DFT results

Compound; Symmetry; expt.; Theory; Remark; Result
GeP2S6; R3; -; DFT-HSE06; -; "computed minimum direct band gap 1.98 eV; computed electronic band gap E_g with SOC included 1.79 eV"
Li2AlH5; Cmcm; -; DFT-HSE06; -; "computed minimum direct band gap 4.22 eV; computed electronic band gap E_g with SOC included 4.06 eV"
ScAlTeO6; P-31c; -; DFT-HSE06; -; "computed minimum direct band gap 5.40 eV; computed electronic band gap E_g with SOC included 5.30 eV; computed min. direct gap (incl. SOC) 5.41 eV"
RhAsO4; Cmmm; -; DFT-HSE06; -; "computed minimum direct band gap 0.73 eV; computed electronic band gap E_g with SOC included 0.86 eV; computed min. direct gap (incl. SOC) 0.86 eV"
CsRbPbF6; P312; -; DFT-HSE06; -; "computed minimum direct band gap 5.86 eV; computed electronic band gap E_g with SOC included 5.81 eV; computed min. direct gap (incl. SOC) 5.84 eV"
SrCaSn(PO4)2; P21/m; -; DFT-r2SCAN; -; "computed minimum direct band gap 4.86 eV; computed electronic band gap E_g with SOC included 4.83 eV"
MnCr3(PO4)4; Pm; -; DFT-HSE06; -; computed minimum direct band gap 2.93 eV
C2H18N18; P-1; -; r²SCAN+rVV10; -; computed minimum direct band gap 2.24 eV
CaMgIn2Cl6; R-3; -; r²SCAN+rVV10; -; computed minimum direct band gap 3.84 eV
GdPSe3S; P-1; -; DFT-HSE06; -; computed minimum direct band gap 2.22 eV
CaAgScTe3; P2_1/m; -; DFT-HSE06; -; "computed minimum direct band gap 1.05 eV; computed electronic band gap E_g with SOC included 0.75 eV; computed min. direct gap (incl. SOC) 0.89 eV"
gamma-uranium trioxide; I4_1/amd; "UO3 (P21): band gap 2.17 eV (experimental value quoted from Idriss); UO3 (phase not stated): band gap 2.3 eV"; DFT-HSE06; -; "computed minimum direct band gap 3.85 eV; computed electronic band gap E_g with SOC included 3.42 eV; computed min. direct gap (incl. SOC) 3.47 eV"
KAsSeS; Cc; -; DFT-HSE06; -; "computed minimum direct band gap 2.27 eV; computed electronic band gap E_g with SOC included 2.24 eV"
BaZn2Sb2; Pnma; -; DFT-HSE06; -; "computed minimum direct band gap 0.22 eV; computed electronic band gap E_g with SOC included 0.00 eV"
CsYCdBr6; P312; -; DFT-HSE06; -; "computed minimum direct band gap 4.66 eV; computed electronic band gap E_g with SOC included 4.53 eV; computed min. direct gap (incl. SOC) 4.53 eV"
pyrochlore Nd2Pt2O7; -; -; DFT-HSE06; 4f levels left out; "computed minimum direct band gap 3.14 eV; computed electronic band gap E_g with SOC included 2.60 eV; computed min. direct gap (incl. SOC) 2.86 eV"
C12H10O4; P-1; -; DFT-HSE06; -; "computed minimum direct band gap 3.20 eV; computed electronic band gap E_g with SOC included 3.06 eV"
CsMn(NO2)3; R3; -; DFT-HSE06; -; computed minimum direct band gap 4.13 eV
NpMoO4(OH)2; P-1; -; DFT-r2SCAN; -; "computed minimum direct band gap 0.62 eV; computed electronic band gap E_g with SOC included 0.47 eV"
Rb2NaU2O7; Cmcm; -; r²SCAN+U; -; "computed minimum direct band gap 1.39 eV; computed electronic band gap E_g with SOC included 1.10 eV"
Li3CmTe3; R-3; -; r²SCAN+rVV10; -; computed minimum direct band gap 2.17 eV
Tb2OSeF2; P6_3/m; -; DFT-r2SCAN; 4f levels left out; computed minimum direct band gap 3.33 eV
Ti2TeSe6; C2/m; -; DFT-HSE06; -; "computed minimum direct band gap 0.65 eV; computed electronic band gap E_g with SOC included 0.37 eV; computed min. direct gap (incl. SOC) 0.61 eV"
Li2La2Ti3O10; I4/mmm; band gap 3.64 eV (powder); DFT-HSE06; -; "computed minimum direct band gap 3.79 eV; computed electronic band gap E_g with SOC included 3.64 eV"